DFT results

| Formula | Symmetry | Case | Functional | Remark | top zone-centre optical mode [cm⁻¹] | measured |
|---|---|---|---|---|---|---|
| NiSi2 | Fm-3m | - | GGA-PBEsol | without LO-TO splitting | 330 | - |
| B1 Co1 Pt1 | #46 | - | PET-OMat-S (machine-learned potential) | without LO-TO splitting | 520 | - |
| Ag1 C1 Cd2 Cl1 | #123 | - | GGA-PBE | without LO-TO splitting | 482 | - |
| ZrO2 | P42/nmc | +3% biaxial strain in the (001) plane | GGA-PBE | without LO-TO splitting | 596 | unstrained ZrO2 (tetragonal, P42/nmc): highest zone-centre phonon = 648 cm⁻¹ (powder, Raman spectroscopy) |
| rock-salt silver chloride | - | - | GGA-PBE | without LO-TO splitting | 93 | highest zone-centre phonon = 119 cm⁻¹ (25 K, far-infrared reflection) |
| Fe2CoNi | I4/mmm | - | EAM (force field) | without LO-TO splitting | 297 | - |
| TiTaNbCo9 | Amm2 | - | SevenNet-0 (machine-learned potential) | without LO-TO splitting | 242 | - |
| TaW3N4 | Amm2 | - | PET-OMAD-S (machine-learned potential) | without LO-TO splitting | 552 | - |
| YLuO3 | R32 | - | SevenNet-0 (machine-learned potential) | without LO-TO splitting | 576 | - |
| ZnGeN2 (zinc germanium nitride) | #160 | - | AM05 | without LO-TO splitting | 761 | ZnGeN2 (Pna21): highest zone-centre phonon = 785.9 cm⁻¹ (single crystal, polarized micro-Raman) |
| 3C-SiC | F-43m | +1.5% biaxial strain in the (001) plane | PBEsol+D3 | without LO-TO splitting | 797 | unstrained SiC (3C (zinc blende), F-43m): highest zone-centre phonon = 797.5 cm⁻¹ (292 K, FTIR reflectance) |
| Li2HfF6 | P-31m | - | GGA-PBE | without LO-TO splitting | 573 | - |
| β-nickel monoaluminide | - | - | GGA-PBE | without LO-TO splitting | 282 | - |
| Ag1 Cl2 Rb1 | #164 | - | GGA-PBE | without LO-TO splitting | 167 | - |
| GaAlN2 | P3m1 | -2.4% biaxial strain in the (11-20) plane, other dimensions held | GGA-PBE | without LO-TO splitting | 795 | - |
| AlGa2P3 | I-4m2 | +3% biaxial strain in the (001) plane, other dimensions held | GGA-PBEsol | without LO-TO splitting | 414 | - |
| Lu2SiGe | Pmn21 | - | SevenNet-l3i5 (machine-learned potential) | without LO-TO splitting | 268 | - |
| KNaO | F-43m | - | WC | without LO-TO splitting | 258 | - |
| half-Heusler LuNiSb | F-43m | +2.4% biaxial strain in the (111) plane | MACE-MPA-0 (machine-learned potential) | without LO-TO splitting | 186 | - |
| Ag2 Cl3 K1 | #71 | at the lattice parameters of KNa2Cl3 | SevenNet-l3i5 (machine-learned potential) | without LO-TO splitting | 194 | - |
| In1 Na1 S2 | #166 | +3% biaxial (0001) strain at constant perpendicular cell length | GGA-PBEsol | without LO-TO splitting | 264 | In1 Na1 S2 (rhombohedral layered, R-3m): highest zone-centre phonon = 293 cm⁻¹ (film, 300 K, Raman) |
| PaCl4 (protactinium tetrachloride) | #141 | - | MACE-MPA-0 (machine-learned potential) | without LO-TO splitting | 283 | - |
| Cu1 Li1 Pd2 | #225 | at the lattice parameters of LiPd2Ge | GGA-PBE | doubtful: differences from other cells or methods may come from unequal k-meshes, smearings or other settings; without LO-TO splitting | 357 | - |
| ordered GaTe0.5Se0.5 | #160 | -2.25% biaxial (0001) strain at constant perpendicular cell length | PBE+D3(BJ) | without LO-TO splitting | 299 | - |
| In2 Li1 Ru1 | #225 | +4.5% biaxial strain parallel to (110) | SevenNet-0 (machine-learned potential) | without LO-TO splitting | 273 | - |
| LaYO3 | P3m1 | - | GGA-PBE | without LO-TO splitting | 479 | - |
| cubic BaTiO3 | Pm-3m | - | rigid-ion Morse (force field) | without LO-TO splitting | 644 | BaTiO3 (tetragonal perovskite, P4mm): highest zone-centre phonon = 520 cm⁻¹ (powder, 300 K, Raman spectroscopy) |
| Cu1 Mg1 P1 | #62 | -1% biaxial strain parallel to (100) | SevenNet-l3i5 (machine-learned potential) | without LO-TO splitting | 305 | - |
| ordered Si0.25Ge0.75 | #115 | - | GFN1-xTB (tight binding) | without LO-TO splitting | 319 | - |
| ordered AlP0.5As0.5 | #115 | shear strain of +1.8% between the [100] and [001] directions | GFN1-xTB (tight binding) | without LO-TO splitting | 390 | - |
| ordered AuI0.5Br0.5 | #109 | - | SevenNet-0+D3(BJ) (machine-learned potential) | without LO-TO splitting | 204 | - |
| FeSe | - | sheet, +1.5% biaxial strain in its plane | LDA | doubtful; without LO-TO splitting | 349 | - |